Computed values

| formula | space group | case | functional | result | measured |
|---|---|---|---|---|---|
| Al1 B2 Ga1 P4 | Pm, monoclinic | (100) in-plane biaxial strain of -2.4%, no out-of-plane cell relaxation | MACE-MPA-0 (machine-learned potential) | lowest optical-branch frequency at the BZ center (negative for an imaginary mode) 56.12 cm⁻¹ | - |
| Mg1 O6 Sc2 Si1 | R-3, rhombohedral | - | DFT-HSE06 | calculated band gap Eg 6.5 eV | - |
| MgZn2SSe2 | I-4m2 | - | PET-OMAD-S (machine-learned potential) | C44 27.42 GPa; Poisson's ratio (Voigt–Reuss–Hill average) 0.334; vL (polycrystal) 4.588 km/s; S-wave velocity of the polycrystalline material 2.292 km/s; elastic-constant Debye temperature TD 271.5 K | - |
| Al3Zr | P4/mmm | - | DFT-PBEsol | formation energy -0.2 eV per atom | Al3Zr (I4/mmm): formation enthalpy = -196 kJ/mol (Knudsen effusion) |